First-principles data

crystal & space group & case & lab value & theory & remark & result \\
\hline
delafossite CuTaN$_{2}$ & R-3m, No. 166 & - & - & DFT (r2SCAN) & - & E$_{f}$ -0.70 eV per atom \\
MoSe$_{4}$ & P-1, No. 2 & - & - & r2SCAN+rVV10 & - & density 5.62 g/cc; formation energy ΔE$_{cp}$ relative to the most competing phases 28 meV atom⁻¹; energy of cohesion 3.79 eV per atom \\
Ta3Nb2Ir15 & R-3m & - & - & DFT (r2SCAN) & - & E$_{f}$ -0.72 eV per atom \\
V$_{3}$MnFe$_{2}$ & P-3m1, No. 164 & double counting: fixed, bands: pbesol, kelvin: 600 & - & PBEsol+DMFT at 600 K with a fixed double counting, paramagnetic & - & gap in the paramagnetic DMFT spectral function 0.0 eV; effective mass enhancement from dynamical mean-field theory 2.09; Sommerfeld parameter γ per f.u. in dynamical mean-field theory (DMFT) 76.4 mJ/(mol K²); largest persistent on-site moment along one axis in the paramagnetic DMFT solution 1.00 μB; largest instantaneous local magnetic moment along one axis from DMFT 2.00 μB \\
Ru15O32 & Fmmm & - & - & DFT (r2SCAN) & - & total magnetic moment per atom 0.02 Bohr magnetons per atom \\
ThCo$_{4}$Si & P-6m2, No. 187 & - & - & DFT (r2SCAN) & - & density 9.62 g/cc; formation energy ΔE$_{cp}$ relative to the most competing phases 120 meV atom⁻¹; energy of cohesion 5.12 eV per atom; total density of states (TDOS) at E$_{F}$ 0.98 per eV per atom \\
ZrRu$_{2}$O$_{5}$ & C2/m, No. 12 & - & - & DFT (r2SCAN) & - & max. atomic moment 0.55 μB; μ$_{0M}$ 0.00 T; FM stabilisation energy against the most favourable competing order -25 meV per magnetic atom \\
SrCu$_{2}$O$_{3}$ & I4$_{1}$/amd, No. 141 & - & - & DFT (r2SCAN) & - & density 5.43 g/cc; formation energy ΔE$_{cp}$ relative to the most competing phases 84 meV atom⁻¹; energy of cohesion 4.48 eV per atom \\
Ru$_{2}$Cu$_{4}$Si & I4/mmm, No. 139 & - & - & DFT (r2SCAN) & - & average volume per atom 12.1 Å³/atom \\
Mg$_{3}$B$_{2}$N$_{4}$ & I-4, No. 82 & - & - & DFT (r2SCAN) & - & density 2.18 g/cc; energy of cohesion 5.13 eV per atom \\
Ca3CoO4 & Pmmm & - & - & DFT (r2SCAN) & - & calculated band gap 0.69 eV \\
Mo2MnB4 & Immm & double counting: fixed, bands: r2scan, kelvin: 600 & - & r2SCAN+DMFT at 600 K with a fixed double counting, paramagnetic & - & gap in the paramagnetic DMFT spectral function 0.0 eV; local magnetic moment at long times in dynamical mean-field theory 1.52 μB; DMFT local moment μ$_{loc}$ (instantaneous) 2.39 μB \\
Bi$_{2}$WTe$_{5}$ & R-3m, No. 166 & - & - & r2SCAN+rVV10 & - & average volume per atom 31.9 Å³/atom \\
Pt$_{2}$IrO$_{6}$ & Pmn2$_{1}$, No. 31 & - & - & DFT (r2SCAN) & - & average volume per atom 10.7 Å³/atom \\
Cu$_{2}$ZrO$_{4}$ & Imma, No. 74 & - & - & DFT (r2SCAN) & - & average volume per atom 11.6 Å³/atom \\
rutile CrO$_{2}$ & P4$_{2}$/mnm, No. 136 & - & bulk modulus = 235 GPa (powder, high-pressure X-ray diffraction) & r2SCAN+U & - & bulk modulus K 244 GPa \\
Cu$_{2}$CoSbO$_{5}$ & P-1, No. 2 & - & - & r2SCAN+U+rVV10 & - & max. atomic moment 2.51 μB; μ$_{0M}$ 0.00 T; FM stabilisation energy against the most favourable competing order -22 meV per magnetic atom \\
Al$_{4}$Si$_{2}$C$_{5}$ & R-3m, No. 166 & - & - & hybrid DFT (HSE06) & - & calculated direct band gap 2.51 eV \\
Sn$_{3}$VO$_{5}$ & P2$_{1}$/c, No. 14 & - & - & r2SCAN+U+rVV10 & the magnetic order is undecided & max. atomic moment 1.50 μB; μ$_{0M}$ 0.00 T; abs((N_↑ − N_↓)/(N_↑ + N_↓)) at E$_{F}$ 0.00 %; FM stabilisation energy against the most favourable competing order -3 meV per magnetic atom \\
(11-20)-oriented hexagonal MnSb surface & - & - & - & DFT (r2SCAN) & - & work function Φ 4.53 eV \\
YCoSi$_{2}$ & Cmcm, No. 63 & - & - & DFT (r2SCAN) & - & average volume per atom 16.1 Å³/atom \\
KRuO$_{3}$ & R-3, No. 148 & - & - & DFT (r2SCAN) & - & E$_{f}$ -1.40 eV per atom \\
Pr$_{2}$Cd$_{3}$Sb$_{4}$ & Cmcm, No. 63 & - & - & r2SCAN+rVV10 & 4f levels left out & calculated band gap 0.00 eV \\
LiInSnP$_{2}$S & Pca2$_{1}$, No. 29 & - & - & hybrid DFT (HSE06) & - & calculated direct band gap 2.20 eV \\
K7BaFe8Se8S8 & P-4m2 & - & - & r2SCAN+rVV10 & - & total magnetic moment per atom 0.00 Bohr magnetons per atom \\
Zn$_{2}$AuInO$_{4}$ & R-3m, No. 166 & - & - & DFT (r2SCAN) & - & bulk modulus K 146 GPa \\
(111)-oriented Ca$_{3}$TbAlTi$_{3}$O$_{12}$ surface & Pc, No. 7 & - & - & DFT (r2SCAN) & - & γ$_{surf}$ 1.44 J/m² \\
Li2NbV4Mo7N16 & Amm2 & - & - & DFT (r2SCAN) & - & total magnetic moment per atom 0.00 Bohr magnetons per atom \\
BaFeTe$_{3}$ & Aea2, No. 41 & - & - & r2SCAN+rVV10 & - & average volume per atom 32.6 Å³/atom \\
BaLaTiNbO$_{6}$ & Fdd2, No. 43 & - & - & DFT-PBEsol & - & total magnetic moment per atom 0.00 Bohr magnetons per atom \\
Hf4TaBC4 & I4/m & - & - & DFT (r2SCAN) & - & G 185 GPa; Young's modulus of elasticity 444 GPa \\
Sr$_{3}$AsP & R3c, No. 161 & - & - & hybrid DFT (HSE06) & - & calculated band gap 1.58 eV \\